Calculated properties

ordered InP0.2As0.8 (I-4) | r²SCAN | lattice parameter along the a axis: 9.592 Å | unit cell dimension c: 6.067 Å | D_calc: 5.382 g/cm^3 | average nearest-neighbor distance: 2.604 Å
3R-molybdenum ditelluride (R3m), at 1.5 GPa | r²SCAN+rVV10 | lattice parameter along the a axis: 3.529 Å | unit cell dimension c: 20.81 Å | D_calc: 7.794 g/cm^3 | average nearest-neighbor distance: 2.716 Å | shortest Te–X distance (X in the first shell): 2.715 Å | distance from tellurium to the furthest atom in its first coordination sphere: 2.717 Å [lab value: MoTe2 (P63/mmc) at ambient pressure: density 7.7 g/cm³]
magnesium orthosilicate (Cmc21) | r²SCAN | lattice parameter along the a axis: 2.764 Å | lattice constant b: 9.376 Å | unit cell dimension c: 9.365 Å | D_calc: 3.850 g/cm^3 | average nearest-neighbor distance: 1.846 Å | shortest Mg–X distance (X in the first shell): 1.995 Å [lab value: Mg2SiO4 (olivine, Pnma): density 3.217 g/cm³]
magnesium nitride (P63/mmc), +1% biaxial strain in the (0001) plane | r²SCAN | lattice parameter along the a axis: 3.489 Å | unit cell dimension c: 12.01 Å | D_calc: 2.648 g/cm^3 | average nearest-neighbor distance: 2.072 Å | shortest N–X distance (X in the first shell): 2.014 Å | distance from nitrogen to the furthest atom in its first coordination sphere: 2.227 Å [lab value: unstrained Mg3N2 (Mn2O3 type, Ia-3): density 2.712 g/cm³]
V2CSn MAX phase (P63/mmc) | GGA-PBEsol | lattice parameter along the a axis: 3.067 Å | unit cell dimension c: 12.88 Å | D_calc: 7.360 g/cm^3 | average nearest-neighbor distance: 2.236 Å [lab value: a = 2.979, c = 13.444 Å]
FrPb2F5 (I4/mmm) | r²SCAN | lattice parameter along the a axis: 4.762 Å | unit cell dimension c: 14.01 Å | D_calc: 7.655 g/cm^3 | average nearest-neighbor distance: 2.469 Å
LaLuNb2O8 (lanthanum lutetium niobium oxide) (Cm) | r²SCAN | lattice parameter along the a axis: 14.93 Å | lattice constant b: 3.891 Å | unit cell dimension c: 5.522 Å | D_calc: 6.503 g/cm^3 | average nearest-neighbor distance: 1.993 Å | ∠(a, c) of the conventional cell: 91.85 degrees
Ti2Pt2Ni2InAl (P-4m2), at 3 GPa | r²SCAN | lattice parameter along the a axis: 4.217 Å | unit cell dimension c: 6.489 Å | D_calc: 10.72 g/cm^3 | average nearest-neighbor distance: 2.611 Å | shortest Pt–X distance (X in the first shell): 2.581 Å | distance from platinum to the furthest atom in its first coordination sphere: 2.982 Å
Mn2InB2 (manganese indium boride) (Cmmm) | GGA-PBEsol | lattice parameter along the a axis: 2.861 Å | lattice constant b: 12.42 Å | unit cell dimension c: 2.865 Å | D_calc: 8.037 g/cm^3 | average nearest-neighbor distance: 2.061 Å
CdZn3Se2Te2 (R3m) | HSE | lattice parameter along the a axis: 4.253 Å | unit cell dimension c: 42.12 Å | D_calc: 5.449 g/cm^3 | average nearest-neighbor distance: 2.566 Å | shortest Te–X distance (X in the first shell): 2.631 Å | distance from tellurium to the furthest atom in its first coordination sphere: 2.753 Å
Pt2RbKCs2C4 (Cm) | HSE | lattice parameter along the a axis: 14.17 Å | lattice constant b: 5.535 Å | unit cell dimension c: 9.589 Å | D_calc: 4.966 g/cm^3 | average nearest-neighbor distance: 2.192 Å | ∠(a, c) of the conventional cell: 132.6 degrees
CuZnAs (copper zinc arsenide) (P63mc), +0.8% biaxial strain in the (11-20) plane | r²SCAN | lattice parameter along the a axis: 4.163 Å | unit cell dimension c: 7.209 Å | D_calc: 6.304 g/cm^3 | average nearest-neighbor distance: 2.422 Å | shortest As–X distance (X in the first shell): 2.412 Å | distance from arsenic to the furthest atom in its first coordination sphere: 2.696 Å